Calculated properties

Compound & Space group & System & Functional & Result & measured \\
\hline
copper(II) orthovanadate & P-1 & - & PBE0 & calculated bandgap energy 4.21 eV & band gap = 2.18 eV (powder, diffuse reflectance) \\
AlSiS & R-3m & - & hybrid DFT (HSE06) & calculated bandgap energy 1.49 eV & - \\
calcium platinum germanide Ca$_{2}$Pt$_{2}$Ge & C2/c & (111) face & DFT (r2SCAN) & E$_{vac}$ − E$_{F}$ 2.61 eV & - \\
Mg$_{2}$Na$_{2}$Si$_{5}$O$_{13}$ & C2/m & - & DD-r2SCANH & calculated bandgap energy 8.89 eV & - \\
Ti5SiSb2 & I4/mcm & (100) surface & DFT (r2SCAN) & E$_{surf}$ 1.48 J m-2 & - \\
GaAlSb2 & I-42d & - & DFT (r2SCAN) & incompressibility 55 GPa & - \\
LiY$_{6}$Ni$_{2}$ intermetallic & Immm & - & DFT-PBEsol & calculated bandgap energy 0.00 eV & - \\
scandium aluminum silicide Sc$_{3}$AlSi$_{2}$ & Cmcm & (041) face & DFT (r2SCAN) & E$_{surf}$ 1.37 J m-2 & - \\